First-principles data

1. CsCl-type CoSi (space group Pm-3m), +4.5% shear strain between [001] and [110]: DFT (r2SCAN) (remark: without LO-TO splitting) highest optical phonon frequency at Γ 339 1/cm; vs experiment: unstrained CoSi (B20 cubic, P213): highest zone-centre phonon = 423.4 cm⁻¹ (single crystal, 40 K, inelastic neutron scattering)